Calculated properties

r2SCAN predicts that B2 RuSc (#221) has a cell volume per atom of 16.3 A^3/atom. When RuSc (Pm-3m) is measured, the volume is 16.43 Å³/atom (diffraction).